First-principles data

the monoclinic La2NiAgZn (0 0 1) surface (P21/m) (13.8 Å film) was studied in r2SCAN+rVV10, where its calculated band gap equals 0.00 eV.
Within HSE06+D3(BJ), a 2D slab of monoclinic ScHfTe4 (P2/m) (3 layers) is found to have a calculated band gap of 0.00 eV.
A (10-10) thin film of YRhZn (about 12 Å thick (on the ordered crystal's own axes)) was studied in hybrid DFT (HSE06), where its calculated band gap equals 0.00 eV.
the tetragonal Ca2AuGa (1 1 0) surface (P4/mmm) (5.0 Å film) was studied in hybrid DFT (HSE06), where its calculated band gap equals 0.00 eV.
Within r2SCAN+D3(BJ), cubic La6CSb2 (Fm-3m) is found to have a calculated band gap of 0.00 eV.
In the lab, bulk UAl3 (Pm-3m) shows a band gap of 0 eV (a metal, no gap). the AuCu3-type UAl3 (1 1 1) surface (4.9 Å film) was studied in hybrid DFT (HSE06) (remark: not the ground state), where its calculated band gap equals 0.00 eV.
trigonal Ca2MgAg3 (P-3m1) was studied in r2SCAN+rVV10, where its calculated band gap equals 0.00 eV.
the trigonal KNaTeBr6 (11-20) surface (P312) (14.7 Å film) was studied in hybrid DFT (HSE06), where its calculated band gap equals 2.11 eV.